Task: estimate the MACE-MPA-0 (machine-learned potential) result for AuAgGa2 (space group Fm-3m) (on the lattice of AuScGa2) (remark: without LO-TO splitting).
Answer: top zone-centre optical mode 113 cm-1

Task: estimate the PBE+D3(BJ) result for PtS$_2$ (space group No. 164) (+1% (0001) biaxial strain) (remark: without LO-TO splitting).
Answer: top zone-centre optical mode 327 cm-1
Experimentally, PtS2 (P-3m1) has a highest zone-centre phonon of 343 cm⁻¹ (film, Raman).

Task: estimate the PBEsol result for CdSiAs$_2$ (space group No. 122) (using the ZnSiAs$_2$ cell parameters) (remark: without LO-TO splitting).
Answer: top zone-centre optical mode 436 cm-1

Task: estimate the PBEsol result for ZrAl$_2$BaO$_6$ (space group No. 155) (under 4 GPa) (remark: without LO-TO splitting).
Answer: top zone-centre optical mode 770 cm-1

Q: What does PBEsol give for K2CuAsCl6 (space group Fm-3m) (on the lattice of K2CuSbCl6) (remark: without LO-TO splitting)?
A: The top zone-centre optical mode is 243 cm-1.

Q: What does EAM (force field) give for L10 CuNi (space group No. 123) (-2.4% biaxial strain in (001), no Poisson relaxation) (remark: without LO-TO splitting)?
A: The top zone-centre optical mode is 302 cm-1.

Q: What does PBEsol give for NbSn$_2$InO$_6$ (space group No. 123) (remark: without LO-TO splitting)?
A: The top zone-centre optical mode is 758 cm-1.

Q: What does PET-MAD-S 1.6 (machine-learned potential) give for 211 MAX phase AlNb$_2$C (under 12 GPa) (remark: without LO-TO splitting)?
A: The top zone-centre optical mode is 660 cm-1.

Task: estimate the r2SCAN+D4 result for Al$_4$Te$_2$SeS (space group No. 156) (under 4 GPa) (remark: without LO-TO splitting).
Answer: top zone-centre optical mode 485 cm-1

Task: estimate the PET-OMat-S (machine-learned potential) result for Co$_3$CrNb$_2$ (space group No. 194) (remark: without LO-TO splitting).
Answer: top zone-centre optical mode 347 cm-1

Task: estimate the PET-OMAD-S (machine-learned potential) result for Zn$_6$S$_3$Te$_2$Se (space group No. 157) (remark: without LO-TO splitting).
Answer: top zone-centre optical mode 300 cm-1

Task: estimate the PBE+D3 result for K$_3$Sb (space group No. 225) (under 2 GPa) (remark: without LO-TO splitting).
Answer: top zone-centre optical mode 130 cm-1

Task: estimate the PBEsol result for a sheet of WS2 (remark: without LO-TO splitting).
Answer: top zone-centre optical mode 438 cm-1

Q: What does MACE-MPA-0 (machine-learned potential) give for Pt$_6$Co$_5$Fe (space group No. 65) (remark: without LO-TO splitting)?
A: The top zone-centre optical mode is 229 cm-1.

Task: estimate the PBEsol result for MgAs$_2$O$_6$ (space group No. 136) (remark: without LO-TO splitting).
Answer: top zone-centre optical mode 820 cm-1

Task: estimate the MACE-MPA-0 (machine-learned potential) result for Cs2AuInBr6 (space group I4/mmm) (on the lattice of Cs2AgInBr6) (remark: without LO-TO splitting).
Answer: top zone-centre optical mode 195 cm-1